DFT results

compound  symmetry  system  method  calculated direct gap E_g,dir [eV]  lab value
CdSnO3  R32  on the lattice of ZnSnO3  HSE06@PBE  2.675  unstrained CdSnO3 (Pnma): band gap 3.0 eV (powder)
ZnSe (zinc selenide)  -  -  PBE+D3(BJ)+SOC  1.022  band gap 2.8 eV (cubic)
BiSb3Te6  -  two-dimensional crystal  HSE06@PBE  1.290  -
PdSeO3 (palladium selenite)  -  two-dimensional crystal, +3% biaxial strain in its plane  r2SCAN  1.778  -
HfP2S6  Fdd2  +1% biaxial strain in the (001) plane  HSE06@PBE  3.475  -
GeSbSe  Pnna  -0.75% biaxial strain in the (001) plane  PBE+D3(BJ)  0.904  -
PbZnSeTe  P3m1  -  HSE06@PBE  1.652  -
wurtzite aluminum antimonide  -  -  RPBE+D3  1.043  AlSb (F-43m): smallest direct gap 2.22 eV (300 K)